Computed values

r2SCAN predicts that Cu2InGaO4 (space group Pmma) has a lowest optical phonon frequency at Γ (imaginary shown as negative) of 43.79 cm^-1, a κl,avg (300 K) of 14.16 W m⁻¹ K⁻¹ and a direction-averaged lattice contribution to the thermal conductivity at 300 K with every element isotopically pure of 14.28 W m⁻¹ K⁻¹.

r2SCAN gives InSb (space group R-3m) a V/N of 28.2 Å³ per atom. Experiment gives InSb (F-43m) a volume of 34.12 Å³/atom (diffraction).

r2SCAN predicts that Ba2AuO2Br (space group R-3m) has a crystallographic density Dx of 5.964 g/cm^3, an average nearest-neighbour interatomic distance of 2.437 angstrom, a unit-cell parameter a of 4.338 angstrom, a cell parameter along the c axis of 29.91 angstrom and an average Au-site bond length (2 nearest neighbors) of 2.006 angstrom.

HSE06 predicts that quaternary Heusler MnCoNiSn (space group F-43m) ((001) plane strained biaxially by +1%) has a total magnetic moment per atom of 1.52 μB per atom. When unstrained MnCoNiSn (F-43m) is measured, the saturation moment per atom is 1.2 μB (5 K, magnetisation isotherm to 50 kOe).

HSE06 gives Ca2RuRhN2 (space group Pmmm) a theoretical E_gap of 0.00 eV.

r2SCAN gives MgZn3Se3Te (space group Amm2) ((001) plane strained biaxially by -3%) (remark: without LO-TO splitting) a highest phonon wavenumber at q = 0 (without LO–TO splitting) of 304 cm^-1.

r2SCAN predicts that Ga2Al4P3As3 (space group P3m1) has a unit-cell parameter a of 3.929 angstrom, a cell parameter along the c axis of 19.42 angstrom, a crystallographic density Dx of 3.615 g/cm^3 and an average nearest-neighbour interatomic distance of 2.399 angstrom.

SevenNet-0 (machine-learned potential) predicts that RbAuSe2O8 (space group P-1) has a V/N of 18.0 Å³ per atom. In experiments on RbAuSe2O8 (C2/m), the volume is 15.55 Å³/atom (diffraction).

r2SCAN gives Sc2ZrN2 (space group Immm) a V/N of 14.2 Å³ per atom.

PET-OMat-S (machine-learned potential) predicts that Ti4GaC2P (space group P-6m2) (remark: without LO-TO splitting) has a highest phonon wavenumber at q = 0 (without LO–TO splitting) of 596 cm^-1.

LDA predicts that Ag2ZnSiSe4 (space group Pmn21) has a directionally averaged hole effective mass (harmonic mean) of 0.515 m_e.

HSE06 predicts that CdMgS2 (space group P4/mmm) has a V/N of 19.1 Å³ per atom.

HSE06 gives MgLaY (space group I4mm) a V/N of 31.8 Å³ per atom.

HSE06 gives Y3Co2Ga (space group P4/mmm) (remark: doubtful) a spin polarization around the Fermi energy of 11.60 %.

r2SCAN gives Ga2Al4N5P (space group P3m1) (+2.25% biaxial strain in the (11-20) plane) an electronic density of states near the Fermi level (within about 0.4 eV) of 0.048 states/eV per atom, an elastic strain energy of 13.36 meV atom⁻¹ and an average of the two in-plane principal stresses (tension taken as positive) of 7.665 GPa.

HSE06 gives Ti5In (space group P-62m) (+1% equibiaxial strain in (0001), other strain components zero) (remark: without LO-TO splitting) a highest phonon wavenumber at q = 0 (without LO–TO splitting) of 263 cm^-1.

HSE06 gives MoNiGa (space group I4mm) an electronic density of states near the Fermi level (within about 0.2 eV) of 0.427 states/eV per atom, a mean Fermi speed of 5.682 10⁵ m/s, a G_VRH of 83.77 GPa, a modulus of elasticity (Hill average) of 221.7 GPa, a C11 of 317.7 GPa and a C12 of 144.7 GPa.

WC predicts that Heusler NbCo2Al (space group Fm-3m) (+1.6% biaxial strain in the (001) plane, other dimensions held) has an electronic density of states near the Fermi level (within about 0.2 eV) of 0.339 states/eV per atom, a mean Fermi speed of 3.150 10⁵ m/s, a spin polarization around the Fermi energy of 63.76 % and a largest single-site spin moment (m_max) of 0.965 Bohr magnetons. Measurements on unstrained NbCo2Al (Fm-3m) find an ordered moment of 0.67 μB (for Co).

r2SCAN predicts that HP-Bi2O3 (space group P31c) has a V/N of 16.0 Å³ per atom. Experimentally, Bi2O3 (P-421c) has a volume of 16.91 Å³/atom (diffraction).

PBEsol gives Ti2AlC (space group R-3m) (-1.5% biaxial strain in the (11-20) plane, other dimensions held) an electronic density of states near the Fermi level (within about 0.2 eV) of 0.367 states/eV per atom, a mean Fermi speed of 3.904 10⁵ m/s, an elastic strain energy of 7.097 meV atom⁻¹ and an average of the two in-plane principal stresses (tension taken as positive) of -5.703 GPa.

r2SCAN predicts that W2IrNi (space group Pmm2) (remark: doubtful: differences from other cells or methods may come from unequal k-meshes, smearings or other settings; without LO-TO splitting) has a highest phonon wavenumber at q = 0 (without LO–TO splitting) of 228 cm^-1.

r2SCAN predicts that SrPtGe2Si (space group I4mm) has a ρ(300 K) of 20.0 uOhm cm.

r2SCAN gives Zn2InAl3O8 (space group R-3m) (remark: without LO-TO splitting) a highest phonon wavenumber at q = 0 (without LO–TO splitting) of 716 cm^-1.

r2SCAN predicts that Ga6P2As3Sb (space group P-4m2) has a formation energy of -0.41 eV/atom.

PBEsol predicts that Zn2SnTeSe3 (space group Cm) has a bulk modulus B of 41 GPa.

PBEsol gives LaAuZnAs2 (space group P3m1) (remark: without LO-TO splitting) a highest phonon wavenumber at q = 0 (without LO–TO splitting) of 193 cm^-1.

r2SCAN gives CoSn (space group P63/mmc) (remark: without LO-TO splitting) a highest phonon wavenumber at q = 0 (without LO–TO splitting) of 222 cm^-1.

MVS predicts that Sr2PtO4 (space group Imma) (in the unit cell of Ca2PtO4) has a theoretical E_gap of 1.85 eV.

PBEsol gives MgAs2 (space group I4122) (+3.6% [110]/[001] shear strain) a lowest optical phonon frequency at Γ (imaginary shown as negative) of 73.30 cm^-1, a κl,avg (300 K) of 3.945 W m⁻¹ K⁻¹, a κL perpendicular to c at 300 K of 3.298 W m⁻¹ K⁻¹, a lattice thermal conductivity κL along c at 300 K of 5.241 W m⁻¹ K⁻¹ and a direction-averaged lattice contribution to the thermal conductivity at 300 K with every element isotopically pure of 3.969 W m⁻¹ K⁻¹.

PET-OMAD-S (machine-learned potential) gives TiCu3 (space group Pmmn) (-1% uniaxial strain along [010]) a lowest optical phonon frequency at Γ (imaginary shown as negative) of 111.4 cm^-1.

PBEsol+D3 predicts that InAl2As2Sb (space group P3m1) has a bulk modulus B of 62 GPa.

HSE06 predicts that CdBe2S2Se (space group Imm2) has a theoretical E_gap of 2.66 eV.